compound & symmetry & system & lab value & method & remark & result \\
\hline
tetragonal AgHf2Sb3 & P-4m2 & - & - & r2SCAN & - & average DOS within approximately ±0.2 eV of the Fermi level 0.415 states/eV per atom \\
Sn2GeSiS8 & Cmm2 & - & - & MACE-MPA-0 (machine-learned potential) & - & lowest zone-centre optic mode frequency (negative when imaginary) -227.2 1/cm \\
trigonal Hf3Sn2Se6Te4 & P3m1 & same cell size and shape as Hf3Ti2Se6Te4 & - & PBE+D3(BJ) & - & average DOS within approximately ±0.4 eV of the Fermi level 0.364 states/eV per atom \\
trigonal MnZn4S5 & P3m1 & +4.5% [0001]/[1-100] shear strain & - & PBE & - & mean nearest-neighbour (NN) spacing 2.363 Å; shortest center-to-vertex distance in the S coordination polyhedron 2.357 Å; longest S bond length in the first coordination shell 2.411 Å \\
orthorhombic CdBe4SSe4 & Imm2 & - & - & r2SCAN+SOC & - & computed band-gap energy 2.8 eV \\
GaIn2N3 & Cmcm & - & - & r2SCAN+D3(BJ) & - & computed band-gap energy 0.6 eV \\
Sc2GaN3 & P-3m1 & - & - & PBEsol & - & mass density 5.288 g/cm³; mean nearest-neighbour (NN) spacing 2.184 Å; lattice parameter a 3.124 Å; lattice parameter c 14.99 Å; ⟨dNN⟩ (Ga site, 6-fold coordination) 2.156 Å \\
AsSbSeTe2 & - & two-dimensional crystal & - & PBE & - & lowest zone-centre optic mode frequency (negative when imaginary) 32.60 1/cm \\
monoclinic SnGeO4 & P2/c & biaxial ε∥ = +2%, (001) plane & - & WC & doubtful & directional harmonic mean hole mass ⟨1/mh*⟩⁻¹ 3.123 m₀ \\
monoclinic GeSi3O8 & C2 & biaxial ε∥ = +3%, (001) plane & - & PBE & - & mean atomic volume 16 Å^3/atom \\
NiCu & Pmma & - & - & RPBE & doubtful & average DOS within approximately ±0.4 eV of the Fermi level 1.200 states/eV per atom \\
Hf2V2N3 & R3m & - & - & MACE-MPA-0 (machine-learned potential) & - & Voigt–Reuss–Hill shear modulus 95.50 GPa; Young's modulus (Voigt–Reuss–Hill average) 251.6 GPa; second-order elastic constant C11 390.4 GPa; second-order elastic constant C12 153.1 GPa; second-order elastic constant C13 159.2 GPa; second-order elastic constant C33 346.0 GPa \\
Nb5P6 & P63/mcm & +1.5% biaxial strain in the (0001) plane & - & PBE & - & average DOS within approximately ±0.4 eV of the Fermi level 0.462 states/eV per atom \\
Ir3Pt & Imm2 & - & - & PBEsol & - & mass density 22.32 g/cm³; mean nearest-neighbour (NN) spacing 2.707 Å; lattice parameter a 2.726 Å; unit-cell edge length b 8.946 Å; lattice parameter c 4.709 Å; ⟨dNN⟩ (Ir site, 12-fold coordination) 2.727 Å \\
kesterite Cu2ZnSnO4 & - & - & - & PBEsol & - & mass density 6.105 g/cm³; mean nearest-neighbour (NN) spacing 2.001 Å; lattice parameter a 4.698 Å; lattice parameter c 9.249 Å; ⟨dNN⟩ (O site, 4-fold coordination) 2.024 Å \\
AgTaO3 & R-3c & +1.5% uniaxial strain along [0001] & - & PBEsol & - & mean strain normal to the load axis -0.534 % \\
Fe2Co2PtNi & P4mm & - & - & PBE & - & average DOS within approximately ±0.2 eV of the Fermi level 0.720 states/eV per atom; spin polarisation of the electronic states near the Fermi level -57.64 %; highest spin moment of any atom 2.815 μB \\
rhombohedral Cs2IBr & R-3m & - & - & r2SCAN & - & lowest zone-centre optic mode frequency (negative when imaginary) 45.87 1/cm; average high-frequency dielectric constant 2.550 \\
orthorhombic TaWO4 & Cmmm & - & - & PBEsol & - & average DOS within approximately ±0.2 eV of the Fermi level 0.444 states/eV per atom \\
AlInNSb & Pmm2 & - & - & PBE & - & average DOS within approximately ±0.2 eV of the Fermi level 0.314 states/eV per atom; mean carrier speed at the Fermi energy 7.251 10⁵ m/s \\
tetragonal BaAl2PbO6 & P4/mmm & - & - & r2SCAN & - & average DOS within approximately ±0.2 eV of the Fermi level 0.465 states/eV per atom \\
tetragonal BaCaPb2O6 & P4/mmm & - & - & MACE-MPA-0 (machine-learned potential) & - & lowest zone-centre optic mode frequency (negative when imaginary) -163.5 1/cm \\
rhombohedral PbBi6Te10 & R-3m & biaxial ε∥ = -2.25%, (0001) plane & unstrained PbBi6Te10 (R-3m): volume = 33.75 Å³/atom (diffraction) & GFN1-xTB (tight binding) & - & mean atomic volume 30 Å^3/atom \\
LiPbTiH6 & F-43m & - & - & r2SCAN & - & magnetic moment per atom 0.1 μ_B/atom \\
rhombohedral SnCdSSe & R3m & - & - & PBEsol & without LO-TO splitting & highest phonon wavenumber at q = 0 (without LO–TO splitting) 193 1/cm \\
Sc3Ga2AlN6 & P3m1 & - & - & PBE & - & computed band-gap energy 2.5 eV \\
SnSe2 & - & sheet, +2.4% biaxial strain in its plane & - & r2SCAN & without LO-TO splitting & highest phonon wavenumber at q = 0 (without LO–TO splitting) 249 1/cm \\
cubic LaNbO3 & Pm-3m & - & - & r2SCAN & - & mean atomic volume 13 Å^3/atom \\
Mn2AsP2 & P63/mmc & +1.5% biaxial strain in the (11-20) plane & - & rev-vdW-DF2 & - & strain perpendicular to the (11-20) plane -1.066 % \\
hexagonal ScTaSbP & P-6m2 & +1.2% uniaxial deformation along [0001] & - & PBEsol & - & mean atomic volume 20 Å^3/atom \\
rhombohedral MgZnSi2O6 & R3 & - & - & LDA & - & computed minimum direct energy gap 5.008 eV \\
SnBr2 (stannous bromide) & - & two-dimensional crystal & - & PBEsol & - & mean nearest-neighbour (NN) spacing 2.978 Å; thickness t measured between outermost atomic centres 3.333 Å; lattice parameter a 4.274 Å; ⟨dNN⟩ (Sn site, 6-fold coordination) 2.978 Å \\